## Mg2PBr (R3m)
GW (G0W0@PBE) results
calculated band gap: 1.5 eV

## Ag12Sn3Sb (Pmm2)
LDA results
remark: doubtful: it includes the strain energy of another functional's geometry
E_form: 0.0 eV/atom

## CdHfO3 (cadmium hafnate) (No. 155)
PBEsol results
E_form: -2.6 eV/atom

## WMoTa2S8 (No. 156), under an applied pressure of 2 GPa
PBE+D3(BJ) results
density of states within about 0.4 eV of the Fermi energy: 0.316 states/eV per atom

## Mn2Co5Ni (No. 123)
LAK results
total magnetic moment per atom: 2.0 Bohr magnetons per atom

## Ni2CsSe2 (No. 139)
LAK results
calculated band gap: 0.0 eV
observed: band gap 0 eV (metallic, no gap)

## Sn4Si4C5Ge3 (No. 6), (100)-plane biaxial strain: -2.25%
r2SCAN results
maximum first-shell Si–neighbour separation r_max: 2.008 Å
out-of-plane strain ε_⊥ for the (100) orientation: 1.346 %

## TiTaRuCu (No. 99)
LDA results
atomic volume: 14 Å3/atom

## TiNbC2 (No. 166)
PBE results
remark: doubtful: it includes the strain energy of another functional's geometry
E_form: -0.8 eV/atom

## Ge3Si3N8 (No. 6)
PBE results
calculated band gap: 3.1 eV

## NaAgAl2S4 (No. 12), under an applied pressure of 1 GPa
HSE06@PBE results
calculated band gap: 3.0 eV

## In2PSb (No. 115)
PET-MAD-S 1.6 (machine-learned potential) results
compression modulus: 53 GPa

## 3R-molybdenum(IV) sulfide (No. 160), (0001)-plane biaxial strain: -2%
PBE+D3(BJ) results
wavenumber of the lowest-lying optical phonon at the Brillouin zone centre (negative if imaginary): 290.4 cm^-1
orientationally averaged electronic relative permittivity ε_r,∞: 12.76
observed: unstrained MoS2 (2H, P63/mmc): electronic permittivity 6.25 (along c, infrared reflectivity)

## LaAgZnAs2 (P3m1), +3.6% shear strain between [1-100] and [0001]
MACE-MPA-0 (machine-learned potential) results
wavenumber of the lowest-lying optical phonon at the Brillouin zone centre (negative if imaginary): 59.19 cm^-1

## SrAl2ZrO6 (No. 44)
PBEsol results
E_form: -3.2 eV/atom

## HfSi2 (hafnium disilicide) (No. 191)
PBEsol results
E_form: -0.2 eV/atom

## Zr3Si3N8 (No. 146)
TPSS results
directionally averaged hole effective mass (harmonic mean): 1.555 m0

## ZrTiH2 (Pmmm), -1% biaxial strain in the (010) plane
PET-OMAD-S (machine-learned potential) results
atomic volume: 11 Å3/atom

## TaWCN (No. 160), fixed TaNbCN cell
PBE results
density of states within about 0.2 eV of the Fermi energy: 0.319 states/eV per atom
⟨v_F⟩: 6.628 10⁵ m/s

## GaAl3O6 (No. 8)
PBEsol results
distance from aluminum to the closest atom in its first coordination shell: 1.778 Å
maximum first-shell Al–neighbour separation r_max: 2.019 Å

## KAgN2O4 (Cm)
HSE06@PBE results
calculated minimum direct band gap: 3.905 eV

## TiMo2NbS8 (P3m1), -3% uniaxial strain along [1-100]
PBE+D3(BJ) results
atomic volume: 18 Å3/atom

## Ba2PbSnO6 (Fm-3m)
MACE-MPA-0 (machine-learned potential) results
G_Hill: 67.35 GPa
E_Hill: 170.2 GPa
elastic tensor component C11: 224.8 GPa
elastic tensor component C12: 67.62 GPa
elastic tensor component C44: 60.76 GPa
Poisson's ratio (Voigt–Reuss–Hill average): 0.264

## ZrGeO4 (zirconium orthogermanate) (No. 119)
MACE-MPA-0+D3(BJ) (machine-learned potential) results
atomic volume: 13 Å3/atom
observed: ZrGeO4 (I41/a): volume 10.41 Å³/atom (diffraction)